Calculated properties

PBE run on hcp osmium finished: volume = 14.1 Å³ per atom [experiment: volume 13.99 Å³/atom (diffraction)]
PBE run on ordered HgS₀.₇₅Te₀.₂₅ [Cm] finished: volume = 29.6 Å³ per atom
PBEsol run on LiHTaNbO₆ [R3] finished: volume = 9.6 Å³ per atom
r2SCAN run on CsKBr2 [P-3m1], +1.5% biaxial strain in the (0001) plane finished: volume = 42.8 Å³ per atom
LDA run on InSc₂AlO₆ [R3], under biaxial strain of +0.5% in the (0001) plane finished: volume = 10.7 Å³ per atom
PBE run on LaCo₃Si [P4/nmm] finished: volume = 15.8 Å³ per atom
PBEsol run on HfMoSi4 [Cmme] finished: volume = 14.5 Å³ per atom
r2SCAN run on Pd₆ZnBBi [P-6] finished: volume = 15.1 Å³ per atom
PBEsol run on BAlP₂ [P-4m2] finished: volume = 15.7 Å³ per atom
EAM (force field) run on Ni₃Cu₄ [I4/mmm] finished: volume = 11.5 Å³ per atom
PET-OMat-S+D3(BJ) (machine-learned potential) run on GeSi3O8 [C2], -0.8% uniaxial strain along [100] finished: volume = 13.9 Å³ per atom
PBEsol run on zinc-blende HgSe [F-43m] finished: volume = 29.0 Å³ per atom [experiment: volume 27.98 Å³/atom (diffraction)]
rev-vdW-DF2 run on Ge₂SbAlTe₅ [P3m1], under biaxial strain of -2% in the (0001) plane finished: volume = 27.8 Å³ per atom
PBEsol run on quartz-type germanium(IV) oxide finished: volume = 13.6 Å³ per atom [experiment: volume 13.53 Å³/atom (diffraction)]
PBE run on Mg₂ZnO₃ [P-3m1], under biaxial strain of +2.4% in the (0001) plane finished: volume = 10.2 Å³ per atom
LDA run on wurtzite cadmium monosulfide [P6₃mc] finished: volume = 23.8 Å³ per atom [experiment: volume 25.12 Å³/atom (diffraction)]
CHGNet 0.3.0 (machine-learned potential) run on cubic caesium lead bromide finished: volume = 43.8 Å³ per atom [experiment: volume 40.45 Å³/atom (diffraction)]
PET-OMat-S (machine-learned potential) run on TiSiO₄ (titanium orthosilicate) [Cmmm], under biaxial strain of -0.8% in the (010) plane finished: volume = 9.2 Å³ per atom
revPBE+D3(BJ) run on 2H-stannic sulfide [P-3m1] finished: volume = 21.5 Å³ per atom
PBE run on EuPdPtAs₂ [P4/nmm] finished: volume = 19.9 Å³ per atom
r2SCAN run on Ru₂IrNi [P2/m], at a pressure of 5 GPa finished: volume = 12.9 Å³ per atom
SevenNet-0 (machine-learned potential) run on ordered Hf₀.₇₅Zr₀.₂₅O₂ [Pmm2] finished: volume = 11.4 Å³ per atom
PBEsol run on η2-AlCu [C2/m], +1.6% [100] uniaxial strain finished: volume = 13.8 Å³ per atom [experiment: unstrained AlCu (C2/m): volume 14.03 Å³/atom (diffraction)]
PBEsol run on cubic Laves phase CaRh₂ finished: volume = 17.2 Å³ per atom